{"compound": "B₃PAsSb", "space_group": "Cm", "method": "evGW0@r2SCAN", "theoretical band gap [eV]": 1.30}
{"compound": "tetragonal scheelite BiVO4", "space_group": "I41/a", "system": "-3% biaxial strain in the (110) plane", "method": "DFT-PBEsol", "volume [Å³/atom]": 12.2, "experiment": "unstrained BiVO4 (Pbcn): volume = 13.51 Å³/atom (diffraction)"}
{"compound": "HgP₂", "space_group": "Pna2₁", "method": "DFT-HSE06", "theoretical smallest direct gap [eV]": 2.073}
{"compound": "MgZnS₂", "space_group": "I4̄2d", "system": "uniaxial [110] strain of +2%", "method": "DFT-PBEsol", "energy relative to the unstrained cell [meV/atom]": 1.619, "uniaxial stress, positive in tension [GPa]": 1.239}
{"compound": "CuAgMnSnSe4", "space_group": "I-4", "method": "PET-OMat-S (machine-learned potential)", "formation energy [eV/atom]": -0.32}
{"compound": "CdZnGeSe₄", "space_group": "I4̄", "system": "+2.4% uniaxial deformation along [100], cell otherwise fixed", "method": "DD-RSH-CAM", "theoretical band gap [eV]": 2.09}
{"compound": "Ca2IrRhN2", "space_group": "Pmmm", "method": "DFT (LDA)", "density of states within about 0.2 eV of the Fermi level [states/eV per atom]": 0.404}
{"compound": "4H-SiC", "space_group": "P63mc", "system": "-3.6% biaxial strain in the (0001) plane, other dimensions held", "method": "DFT-PBEsol", "energy relative to the unstrained cell [meV/atom]": 56.21, "mean in-plane stress, positive in tension [GPa]": -25.77}
{"compound": "Rh₇In", "space_group": "Fm3̄m", "method": "TM", "volume [Å³/atom]": 14.3}
{"compound": "Ti₃InN", "space_group": "Pm3̄m", "system": "-1% equibiaxial strain in (001)", "method": "rVV10", "theoretical band gap [eV]": 0.00}
{"compound": "Ag2SnGeTe4", "space_group": "Fmm2", "method": "DFT-HSE06", "volume [Å³/atom]": 32.9}
{"compound": "IrO2", "space_group": "P42/mnm", "system": "-1.2% biaxial strain in the (110) plane", "method": "DFT-HSE06", "density of states within about 0.2 eV of the Fermi level [states/eV per atom]": 0.375}